First-principles data

Crystal	Symmetry	System	Theory	Result	experiment
Li2CuSn	F-43m	-	DFT-PBEsol	density of states within about 0.2 eV of the Fermi energy 0.254 states/eV per atom; Fermi-surface average of vF 10.06 10⁵ m/s; polycrystalline shear modulus in the Voigt-Reuss-Hill approximation 37.12 GPa; VRH Young's modulus 92.09 GPa; elastic stiffness constant C11 83.41 GPa; elastic stiffness constant C12 47.02 GPa	-
PbFCl-type PbFI	-	-	DFT-PBEsol	polycrystalline shear modulus in the Voigt-Reuss-Hill approximation 12.11 GPa; VRH Young's modulus 30.16 GPa; elastic stiffness constant C11 59.71 GPa; elastic stiffness constant C12 21.39 GPa; elastic stiffness constant C13 13.59 GPa	-
tetragonal Sr2TeO	No. 123	-	DFT-PBEsol	B0 45 GPa	-
hexagonal Sn2Cu3Pd3	No. 187	-	DFT-r2SCAN	theoretical band gap 0.00 eV	-
trigonal Mg2CaSb2	No. 164	-1.5% biaxial strain in the (0001) plane, other dimensions held	DFT (LDA)	hole conductivity effective mass (directional harmonic mean) 0.211 m0; elastic strain energy 4.769 meV per atom; average in-plane stress (σxx + σyy)/2 (tensile > 0) -1.922 GPa	-
rocksalt calcium telluride	-	at 0.5 GPa	DFT-PBEsol	average electron effective mass 0.32 m0	-
trigonal VWC2	No. 164	-	revPBE	formation energy -0.12 eV per atom	-
HgCdS2	P3m1	-	PET-MAD-S 1.6 (machine-learned potential)	formation energy -0.53 eV per atom	-
tetragonal GaYN2	No. 115	-	DFT-PBEsol	lowest Γ-point phonon frequency excluding acoustic modes (imaginary reported as negative) 161.3 cm^-1; ε∞ (isotropic average) 7.203; directionally averaged lattice thermal conductivity κL at room temperature 20.37 W/(m·K); lattice contribution to the thermal conductivity normal to the c axis at room temperature 24.74 W/(m·K); lattice contribution to the c-axis thermal conductivity at room temperature 11.63 W/(m·K); average κL at room temperature (isotopically pure) 20.56 W/(m·K)	-
trigonal AlBaGeH	No. 156	-2% biaxial strain in the (0001) plane	CHGNet 0.3.0+D3(BJ) (machine-learned potential)	mean atomic volume 20.5 Å^3/atom	unstrained AlBaGeH (P3m1): volume 21.32 Å³/atom (300 K, diffraction)
α-Ta2C	P-3m1	-	r2SCAN+rVV10	density of states within about 0.2 eV of the Fermi energy 0.222 states/eV per atom	-
trigonal HgMgSe2	No. 156	-	mBJ	average electron effective mass 0.14 m0	-